Q: What does r²SCAN give for Fe5RhO9 (space group P3c1)?
A: The bulk modulus K is 216 GPa.

Task: estimate the HSE06 result for ZnGa3GeP5 (space group C222_1) (temperature: 300).
Answer: lattice thermal conductivity along the most conductive direction at 300 K from the Boltzmann transport equation with HSE06 59.98 W/(m K), average isotopically pure lattice thermal conductivity at 300 K (BTE, HSE06) 60.38 W/(m K), four-phonon scattering fraction for heat-carrying phonons at 300 K (BTE, HSE06) 11.0 %, phonon mean-free-path at a normalised accumulated thermal conductivity of 0.5 at 300 K (Peierls–Boltzmann equation, HSE06) 578.2 nm, κph(300 K) along a from HSE06 Boltzmann transport calculations 58.71 W/(m K) and lattice thermal conductivity along the b axis at 300 K from the Boltzmann transport equation with HSE06 46.88 W/(m K)

Task: estimate the r2SCAN+rVV10 result for the Ag2Mg5Cd3I18(10-12) surface (space group P321).
Answer: specific surface energy 0.21 J/m2

In the lab, Li2Te (Fm-3m) shows a volume of 22.93 Å³/atom (diffraction).
Task: estimate the r2SCAN+D4 result for lithium telluride (Li2Te) (space group P6_3/mmc).
Answer: mean atomic volume 22.9 Å3/atom

Task: estimate the r2SCANh result for Hf2TiO6 (space group Pca2_1).
Answer: static dielectric constant ε0 29.6

Task: estimate the r²SCAN result for Mg2Si2As3P (space group C2).
Answer: ε∞ (r2SCAN) 8.46

In the lab, Mg2SiO4 (forsterite, Pnma) shows a formation enthalpy of -2174.4 kJ/mol (298 K, assessed for consistency with phase equilibria).
Task: estimate the r²SCAN result for magnesium orthosilicate (Mg2SiO4) (space group Cmc2_1).
Answer: formation energy per atom -2.87 eV/atom

Q: What does r2SCAN+rVV10 give for the CaSn2S2(11-22) surface (space group P-3m1)?
A: The specific surface energy is 0.51 J/m2.

Q: What does Meep, on r2SCAN give for LaRu2RhB2 (space group Cmmm) (gap: HSE06)?
A: The best focus (BF) difference between two pitches on the photomask is 5.6 nm and the image contrast of the mask's dense lines is 96.0 %.

Task: estimate the r²SCAN result for CdAsP (space group P4_122).
Answer: mean atomic volume 23.9 Å3/atom

Q: What does r²SCAN give for the CrB-type scandium monosilicide(010) surface?
A: The workfunction is 2.57 eV.

Task: estimate the r2SCAN+rVV10 result for KIn5Te6 (space group P-3m1).
Answer: mean atomic volume 30.9 Å3/atom